First-principles data

GGA-PBEsol gives Ca₄ZnCu₅In₂ (Amm2) a cell volume per atom of 19.0 A^3/atom.
r2SCAN meta-GGA gives YPd₄Cu₂Cd (R3̄m) a cell volume per atom of 16.1 A^3/atom.
GGA-PBEsol predicts that Hf₉Ni₁₁ (I4/m) (at 6 GPa) has a cell volume per atom of 14.6 A^3/atom.
r²SCAN+D3(BJ) gives lanthanum oxybromide (LaOBr) (P4/nmm) a cell volume per atom of 21.2 A^3/atom. When it is measured, the volume is 21.31 Å³/atom (diffraction).
r2SCAN meta-GGA predicts that CuGaClBr₃ (P1) has a cell volume per atom of 28.7 A^3/atom.
GGA-PBEsol gives ScHf3Co8 (R3m) a cell volume per atom of 12.9 A^3/atom.
GGA-PBEsol gives In2PAs (P4/mmm) a cell volume per atom of 21.5 A^3/atom.
rev-vdW-DF2 gives Sc₂SeTe₂ (R3m) a cell volume per atom of 27.4 A^3/atom.
GGA-PBEsol gives Sc6Ag2Ga3Sn (I4mm) a cell volume per atom of 19.2 A^3/atom.
EAM (force field) gives Pt5PdCo6 (Immm) a cell volume per atom of 12.9 A^3/atom.
GGA-PBEsol predicts that Rb5AgO2S (P4/mmm) has a cell volume per atom of 31.0 A^3/atom.
SCAN+rVV10 gives GaIn₃N₃As (P3m1) a cell volume per atom of 16.9 A^3/atom.
SevenNet-0 (machine-learned potential) gives CoPt₂Cu (P4/mmm) a cell volume per atom of 13.8 A^3/atom.
GGA-PBEsol gives CoPd₂Zn (P4mm) (+1.5% biaxial strain in the (001) plane) a cell volume per atom of 13.2 A^3/atom.
HSE06+D3 gives As2S3 (P-1) (+0.5% uniaxial strain along [010]) a cell volume per atom of 25.8 A^3/atom. Experiment gives unstrained As2S3 (P-1) a volume of 24.42 Å³/atom (diffraction).
BEEF-vdW gives Sc₂MnCuSi₄ (Amm2) a cell volume per atom of 14.6 A^3/atom.